Formula  Symmetry  Case  Functional  Remark  Result  measured
La₂S₃  C2/m, no. 12  -  r2SCAN meta-GGA  -  volume 32 Å³/atom  La2S3 (Pnma): volume 25.78 Å³/atom (diffraction)
hcp Ru  P6₃/mmc, no. 194  under uniaxial strain of -2% in the [1-100] direction  r2SCAN meta-GGA  -  mean transverse strain 0.478 %  -
CaPd₂Zn₂  I4/mmm, no. 139  -  r2SCAN meta-GGA  -  volume 19 Å³/atom  -
ZnPb2I6  C2/m  -  MS0  doubtful: it includes the strain energy of another functional's geometry  formation energy -0.6 eV/atom  -
SnGeHgO2Cl2  Cm  -  DFT-LDA  doubtful: it includes the strain energy of another functional's geometry  formation energy -1.1 eV/atom  -
AlZrZn2  P4/mmm  -  DFT (PBEsol)  -  formation energy -0.2 eV/atom  -
NiC2N2S2  C2/m  -  LDA+U  -  net magnetic moment 0.3 μB/atom  -
La₃CAs  Pm-3m, no. 221  -  DFT (PBEsol)  -  density of states within about 0.2 eV of the Fermi level 0.725 states/eV per atom; shear modulus (Hill average) 37.14 GPa; Young's modulus (Hill average) 94.26 GPa; elastic constant C11 145.2 GPa; elastic constant C12 29.39 GPa; elastic constant C44 27.37 GPa  -
Ir₂PdMg₃  Cmmm, no. 65  -  SevenNet-0 (machine-learned potential)  -  volume 15 Å³/atom  -
GaNbO₄  F-43m, no. 216  at the lattice parameters of AlNbO₄  DFT (PBEsol)  -  calculated smallest direct gap 5.239 eV  -
Cd₂Zn₃Se₂Te₃  R3m, no. 160  -  r2SCAN+D4  -  volume 28 Å³/atom  -
PdNiSn₄  P4/mmm, no. 123  -  PET-OMat-S (machine-learned potential)  -  volume 22 Å³/atom  -
chalcopyrite CuTlTe₂  -  -  DFT (PBEsol)  without LO-TO splitting  highest zone-center phonon frequency 183 cm-1  -
NaLiSrSiO₄  I-4, no. 82  -  MS2  -  volume 12 Å³/atom  -
In₂Au₂Pd  P-3m1, no. 164  -  HSE06 hybrid DFT  doubtful: it includes the strain energy of another functional's geometry  formation energy -0.3 eV/atom  -
Sn₃Zn₂SeSTe₃  Cm, no. 8  at the lattice parameters of Pb₃Zn₂SeSTe₃  DFT (PBEsol)  doubtful  mean electronic relative permittivity 14.37; long-wavelength refractive index (mean over directions) 3.791  -
RbKSe  P4₂/mmc, no. 131  -  DFT (PBEsol)  -  calculated band gap 1.8 eV  -
Hf₂AlC  R-3m, no. 166  at the lattice parameters of Hf₂GaC  r2SCAN meta-GGA  -  density of states within about 0.2 eV of the Fermi level 0.256 states/eV per atom; mean Fermi velocity 6.616 10⁵ m/s  -
SnMoS₄  Pm, no. 6  -  optB88-vdW  without LO-TO splitting  highest zone-center phonon frequency 362 cm-1  -
BaPt₃  R-3m, no. 166  -  HSE06 hybrid DFT  without LO-TO splitting  highest zone-center phonon frequency 160 cm-1  -
Pd₂LiCd₅  Cmmm, no. 65  -  HSE06 hybrid DFT  doubtful: it relaxed to a cell whose proportions differ from the given one's by over 8%; without LO-TO splitting  highest zone-center phonon frequency 335 cm-1  -
ordered Ta₀.₅Nb₀.₅Bi  Pmm2, no. 25  (010) in-plane biaxial strain of -1%  r2SCAN meta-GGA  -  energy relative to the unstrained cell 1.447 meV/atom; mean in-plane stress, positive in tension -1.044 GPa  -
TaMoIr₂  I-4m2, no. 119  -  PBEsol+SOC  -  density of states within about 0.2 eV of the Fermi level 0.875 states/eV per atom  -
Zn2GeSiP4  I-42m  -  PET-OMat-S (machine-learned potential)  -  shear modulus (Hill average) 53.92 GPa; Young's modulus (Hill average) 131.3 GPa; elastic constant C11 124.7 GPa; elastic constant C12 52.91 GPa; elastic constant C13 52.56 GPa; elastic constant C33 131.8 GPa  -